Simulation summary

[hybrid DFT (HSE06)] Sr2PtNiO6 (R-3, #148): calculated smallest direct gap = 0.899 eV
[HISS] Ti2PtS6 (C2/m, #12), P = 6 GPa: calculated smallest direct gap = 0.783 eV, hole mass (harmonic mean over directions) = 0.444 m_e
[r²SCAN+D3(BJ)] ordered In0.75Ga0.25Se0.75S0.25 (R3m, #160), [11-20]–[0001] shear strain: +3.6%: calculated smallest direct gap = 0.899 eV
[GW (G0W0 from r²SCAN)] BaAg2GeSSe3 (P1, #1): calculated smallest direct gap = 1.566 eV
[GW (G0W0 from HSE06)] Rb2HgSe2 (C2/m, #12), fixed Cs2HgSe2 cell: calculated smallest direct gap = 3.388 eV
[M06-SX] Rb2LiAsF6 (Fm-3m, #225), under uniaxial strain of -1.2% in the [001] direction: calculated smallest direct gap = 6.915 eV
[DFT-LDA] AlN (Fm-3m, #225), under uniaxial strain of -2% in the [110] direction: calculated smallest direct gap = 6.300 eV; vs experiment: AlN (F-43m): smallest direct gap 5.93 eV (film, spectroscopic ellipsometry)
[SCAN0] C4H7BrAtNS2 (Cc, #9): calculated smallest direct gap = 4.396 eV